Calculated properties

Formula	Space group	System	Functional	Remark	Result	measured
GaInSb2	C222, #21	-	r²SCAN	-	theoretical density 6.953 g/cm3; mean nearest-neighbour (NN) spacing 2.903 Å; a-axis length 3.162 Å; b lattice parameter 8.018 Å; unit cell dimension c 8.065 Å; average nearest-neighbor distance at the 6-coordinate In site 3.089 Å	-
TaAl	P4/mmm, #123	-	r²SCAN	-	volume 16.6 Å³ per atom	-
fluorite titanium dioxide	Fm-3m, #225	-	Buckingham (force field)	-	energy relative to anatase 92.60 meV per atom	-
ZnAl2O4 spinel	Fd-3m	+0.8% uniaxial strain along [001]	LDA	-	volume 9.2 Å³ per atom	unstrained ZnAl2O4 (Fd-3m): volume = 9.46 Å³/atom (diffraction)
rutile magnesium fluoride	-	-	LAK	-	theoretical energy gap 7.87 eV	band gap = 12.4 eV (reflectance)
B2AsSb	P-4m2, #115	(100) plane strained biaxially by +2%	HSE06@PBE	-	theoretical lowest direct band-gap energy E_dir 1.277 eV	-
pyrite-type nickel diarsenide	-	-	PBEsol	-	theoretical density 7.436 g/cm3; mean nearest-neighbour (NN) spacing 2.370 Å; a-axis length 5.711 Å; average nearest-neighbor distance at the 4-coordinate As site 2.390 Å	density = 7.24 g/cm³ (pyrite, 298 K), a = 5.77 Å
CaSe (calcium selenide)	P63/mmc, #194	-	PBEsol	-	directionally averaged hole effective mass (harmonic mean) 0.394 m₀	-
NbRuAgAl	I-4m2	-	PBE	-	DOS within ~0.2 eV of EF 1.026 states/eV per atom; average vF 3.179 10⁵ m/s	-
MgSnO2	R3m, #160	constrained to the MgZnO2 lattice	r²SCAN	-	mean nearest-neighbour (NN) spacing 1.935 Å; average nearest-neighbor distance at the 4-coordinate Sn site 2.149 Å	-
D022 vanadium trialuminide	I4/mmm, #139	under 6 GPa pressure	LDA	doubtful	DOS within ~0.2 eV of EF 0.188 states/eV per atom	-
AlSb (aluminum antimonide)	-	(110) plane strained biaxially by +1.5%	PET-MAD-S 1.6 (machine-learned potential)	-	volume 30.2 Å³ per atom	unstrained AlSb (F-43m): volume = 28.86 Å³/atom (diffraction)
Mg3PbSe4	P-43m	on the lattice of Mg3HgSe4	PBEsol	-	directionally averaged hole effective mass (harmonic mean) 0.649 m₀	-
NbZr3N4	P-6m2, #187	-	r²SCAN	-	ΔEf -1.72 eV per atom	-
Li3As (lithium arsenide)	P63/mmc, #194	-	PBEsol	-	volume 15.7 Å³ per atom	volume = 16.27 Å³/atom (diffraction)
LuAuGe	P63mc	+1.5% biaxial strain in the (0001) plane	PBEsol	-	Drude ħω_p (rms average over x, y and z) 1.801 eV; ωp (basal plane) 1.996 eV; Drude ħω_p (c-axis component) 1.330 eV; direction-averaged resistivity scaling figure of merit (ρ0λ) 75.20 10⁻¹⁶ Ω m²; resistivity–mean free path product in the basal plane 63.88 10⁻¹⁶ Ω m²; ρλ figure of merit for c-axis transport 116.5 10⁻¹⁶ Ω m²	-
K2Te	Fm-3m	+1% uniaxial strain along [001]	WC	doubtful	directionally averaged hole effective mass (harmonic mean) 8.486 m₀	-
Ta2WIr	P4/mmm	-	LDA	doubtful	average vF 4.468 10⁵ m/s	-
AgCuSn3	P3m1	-	SevenNet-l3i5 (machine-learned potential)	-	lowest zone-centre optic mode frequency (negative when imaginary) 44.95 cm-1	-
RuIrAgMo	P3m1, #156	-	PBEsol	-	theoretical density 13.98 g/cm3; mean nearest-neighbour (NN) spacing 2.665 Å; a-axis length 2.738 Å; unit cell dimension c 9.094 Å; average nearest-neighbor distance at the 12-coordinate Mo site 2.756 Å	-
Mg3NF3	Pm-3m	+2.4% biaxial strain in the (111) plane	PBE	-	volume 11.7 Å³ per atom	unstrained Mg3NF3 (Pm-3m): volume = 10.71 Å³/atom (diffraction)
tetragonal PbTiO3	P4mm	-	GW (G0W0 from PBE)	-	theoretical energy gap 3.55 eV	-
TaVN2	P-6m2, #187	-	optB86b-vdW	-	lowest zone-centre optic mode frequency (negative when imaginary) 176.2 cm-1	-
c-boron nitride	-	(001) plane strained biaxially by +3%	GFN1-xTB (tight binding)	-	strain energy Es 26.38 meV per atom; average of the two in-plane principal stresses (tension taken as positive) 22.93 GPa	-
CsCl-type rhodium aluminide	-	-	PBEsol	-	Drude ħω_p (rms average over x, y and z) 4.925 eV; direction-averaged resistivity scaling figure of merit (ρ0λ) 16.96 10⁻¹⁶ Ω m²	-
AlB2-type titanium diboride	-	(0001) plane strained biaxially by +1%	PBEsol	-	a-axis length 3.048 Å; unit cell dimension c 3.170 Å; theoretical density 4.525 g/cm3; mean nearest-neighbour (NN) spacing 1.962 Å; smallest first-neighbour distance of boron 1.759 Å; longest B bond length in the first coordination shell 1.759 Å	unstrained TiB2 (P6/mmm): density = 4.5 g/cm³ (pore-free); unstrained TiB2 (hexagonal, P6/mmm): a = 3.032, c = 3.222 Å
LiCuGa2Te4	I-4	-	LDA	-	longitudinal sound velocity vl (polycrystalline) 3.631 km s⁻¹; transverse wave speed cT in a polycrystalline solid 1.903 km s⁻¹; θD^el 211.7 K	-
SrCd2Ge2	I4/mmm, #139	-	LDA	-	ΔEf -0.36 eV per atom	-
fluorite cadmium fluoride	Fm-3m, #225	constrained to the CaF2 lattice	GLLB-SC	-	theoretical lowest direct band-gap energy E_dir 6.567 eV	unstrained CdF2 (Fm-3m): smallest direct gap = 8.7 eV
Nb3MoN4	P-6m2, #187	-	SevenNet-0 (machine-learned potential)	without LO-TO splitting	highest phonon wavenumber at q = 0 (without LO–TO splitting) 577 cm-1	-
ZnTe	F-43m	at 2 GPa	GLLB-SC	-	theoretical energy gap 2.32 eV	ZnTe (F-43m) at ambient pressure: band gap = 2.26 eV (bulk)
ZrSiC2	R3m, #160	uniaxially strained by +2.25% along [0001]	PBEsol+SOC	-	directionally averaged hole effective mass (harmonic mean) 0.717 m₀	-